r2SCAN gives GaZr4C3 (space group P6_3/mmc) a mean atomic volume of 15.1 Å³ per atom.

r2SCAN predicts that Rh3LaB (space group Pm-3m) has a mean atomic volume of 15.4 Å³ per atom. In the lab, Rh3LaB (Pm-3m) shows a volume of 15.42 Å³/atom (diffraction).

HSE06+D3 gives Cd2GeS4 (space group I-42m) a mean atomic volume of 24.1 Å³ per atom.

r2SCAN predicts that PtMg2 (space group Fd-3m) has a mean atomic volume of 18.0 Å³ per atom.

r²SCAN+rVV10 gives TaCu3Te3S (space group R3m) a mean atomic volume of 24.4 Å³ per atom.

r2SCAN predicts that GaMgF5 (space group C222_1) has a mean atomic volume of 11.0 Å³ per atom.

r²SCAN+rVV10 gives InGa4Sb5 (space group R3m) a mean atomic volume of 29.7 Å³ per atom.

r2SCAN gives NbCaN2 (space group R-3m) a mean atomic volume of 12.1 Å³ per atom.